| formula | symmetry | case | measured | method | remark | result |
|---|---|---|---|---|---|---|
| V2Fe | Fddd | - | - | HSE | - | wavenumber of the lowest-lying optical phonon at the Brillouin zone centre (negative if imaginary) 105.2 cm⁻¹ |
| Zr3Mg | Cmcm | - | - | HSE | - | formation energy 0.09 eV/atom |
| CaCoMnGe2 | I-4m2 | +1% biaxial strain in the (001) plane | - | r²SCAN | - | electronic DOS in a window of about ±0.2 eV centered on the Fermi energy 0.687 states/eV per atom; spin polarisation in the vicinity of the Fermi level -26.96 %; highest spin moment of any atom 3.618 Bohr magnetons; total energy per atom referenced to zero strain 5.301 meV per atom; ⟨σ∥⟩ (tension positive) 2.444 GPa |
| Mo2RuNi | P4/mmm | - | - | HSE | doubtful: it includes the strain energy of another functional's geometry | formation energy 0.03 eV/atom |
| Sc2S3 | Fddd | - | - | r²SCAN | - | total (electronic + ionic) dielectric constant 19.5 |
| NiPdSi2 | Pmn2_1 | - | - | optB86b-vdW | doubtful: it includes the strain energy of another functional's geometry | formation energy -0.46 eV/atom |
| InAgIrZr | F-43m | - | - | GGA-PBEsol | - | wavenumber of the lowest-lying optical phonon at the Brillouin zone centre (negative if imaginary) 80.05 cm⁻¹ |
| Sr6SeSTe4 | C2/m | - | - | MACE-MPA-0 (machine-learned potential) | - | vt (polycrystal) 2.207 km s⁻¹; Debye temperature from elastic wave velocities 222.6 K |
| ordered Cd0.5Zn0.5S0.5Se0.5 | Cm | - | - | PET-OMat-S (machine-learned potential) | - | formation energy -0.67 eV/atom |
| InAl2NP2 | Imm2 | - | - | GGA-PBEsol | - | bulk modulus B 100 GPa |
| Cr2Ta2C3 | C2/m | - | - | GGA-PBEsol | - | cell volume per atom 10.7 Å^3/atom |
| In2Ga2AlAs5 | I-4m2 | - | - | GGA-PBEsol | without LO-TO splitting | maximum zone-center phonon frequency (no LO-TO splitting) 358 cm⁻¹ |
| AgC2S2O6F6 | P-1 | - | - | r2SCAN+D3(BJ) | - | electronic DOS in a window of about ±0.4 eV centered on the Fermi energy 0.134 states/eV per atom |
| YLaRbKTe3S | Pm | - | - | HISS | - | cell volume per atom 36.1 Å^3/atom |
| CaCu4As2 | R-3m | - | - | LDA | - | formation energy -0.38 eV/atom |
| ZnLiPSe4 | I-4 | - | - | MACE-MPA-0 (machine-learned potential) | - | c44 13.42 GPa; ν_VRH 0.301; polycrystalline longitudinal sound velocity 3.084 km s⁻¹; vt (polycrystal) 1.644 km s⁻¹; Debye temperature from elastic wave velocities 184.5 K |
| InZnAgLa | F-43m | - | - | GGA-PBEsol | - | cell volume per atom 21.8 Å^3/atom |
| alpha-V2Zn2O7 | - | strained +1.5% in shear between [010] and [100] | - | GGA-PBEsol | - | wavenumber of the lowest-lying optical phonon at the Brillouin zone centre (negative if imaginary) 72.53 cm⁻¹; ⟨ε∞⟩ 4.478; zero-frequency electronic refractive index (directional average) 2.116 |
| Hf3N4 | C2/m | under biaxial strain of -2.25% in the (001) plane | unstrained Hf3N4 (cubic (c-Hf3N4), I-43d): band gap 1.8 eV | HSE | - | computed bandgap energy 1.75 eV |
| CuRuWNb | Pmm2 | - | - | LDA | - | electronic DOS in a window of about ±0.2 eV centered on the Fermi energy 0.803 states/eV per atom; Fermi velocity averaged over the Fermi surface 3.408 10⁵ m/s |
| PtLaSi | I4_1md | - | a = 4.249 Å (PtLaSi type) | r²SCAN | - | cell length a 4.280 Å; c-axis lattice parameter 14.57 Å; crystallographic density Dx 9.011 g/cm3; mean nearest-neighbour (NN) spacing 2.693 Å; shortest center-to-vertex distance in the La coordination polyhedron 3.183 Å; maximum distance from La to its first-shell neighbors 3.288 Å |
| ZnNaCsS2 | C2/c | - | - | optPBE-vdW | - | formation energy -1.19 eV/atom |
| Ti4PdAg3 | P4/mmm | - | - | GGA-PBEsol | - | c33 188.0 GPa; c44 78.91 GPa; ν_VRH 0.355; polycrystalline longitudinal sound velocity 4.926 km s⁻¹; vt (polycrystal) 2.334 km s⁻¹; Debye temperature from elastic wave velocities 310.7 K |
| Sn3NO4F3 | R3 | at 10 gigapascals | - | LDA | - | computed lowest direct band-gap energy E_dir 0.930 eV |
| MoGaO4F | P4/nmm | at 12 gigapascals | - | SevenNet-0 (machine-learned potential) | - | cell volume per atom 12.3 Å^3/atom |
| SrLi2Ag2P2 | R-3m | - | - | revPBE0 | - | computed bandgap energy 1.65 eV |
| Ti5Ge | Cmmm | - | - | PET-OMAD-S (machine-learned potential) | - | wavenumber of the lowest-lying optical phonon at the Brillouin zone centre (negative if imaginary) 154.7 cm⁻¹ |
| ordered Sn0.1Si0.9 | Imm2 | - | - | PET-OMAD-S (machine-learned potential) | - | cell volume per atom 21.2 Å^3/atom |
| GeBi4Te7 | P-3m1 | -1.6% strain applied along the [11-20] axis | unstrained GeBi4Te7 (layered, alternating Bi2Te3 quintuple and GeBi2Te4 septuple layers, PbBi4Te7 type, P-3m1): band gap 0.17 eV (single crystal, 23 K, ARPES) | GW (G₀W₀@PBEsol) | - | computed lowest direct band-gap energy E_dir 0.815 eV |
| Al2Ni5 | R-3m | - | - | HSE | - | formation energy -0.37 eV/atom |
| Cu4ZrMg | F-43m | - | - | HSE | - | cell volume per atom 14.7 Å^3/atom |
| orthorhombic GeS | Pnma | +3% shear strain between [010] and [100] | - | r2SCAN+rVV10 | - | wavenumber of the lowest-lying optical phonon at the Brillouin zone centre (negative if imaginary) 43.55 cm⁻¹ |